DFT results

Compound; Symmetry; Case; lab value; Method; Computed electronic band gap [eV]
α-cristobalite SiO2; P41212; +0.75% shear strain between [110] and [001]; unstrained SiO2 (P3221): optical gap 9.65 eV (low-loss EELS onset); r²SCANh; 7.15
Ge2SbAuO5; P3m1; -; -; LAK; 0.00
Ga2InN3; P-3m1; -; -; HSEsol; 1.60
Mg2Co3O5; Imm2; -; -; r²SCAN+rVV10; 0.48
Pb2Si3C4Ge; P3m1; -; -; PBE; 0.00
plumbous chloride; -; two-dimensional (2D) nanosheet, uniaxial strain of +1% parallel to the shortest primitive vector, no Poisson relaxation; -; HSE06; 4.02
Sn5Ge3O8; Cm; -; -; HSE03; 1.14
SnGeSTe; Cm; -; -; PBE0@PBE; 1.34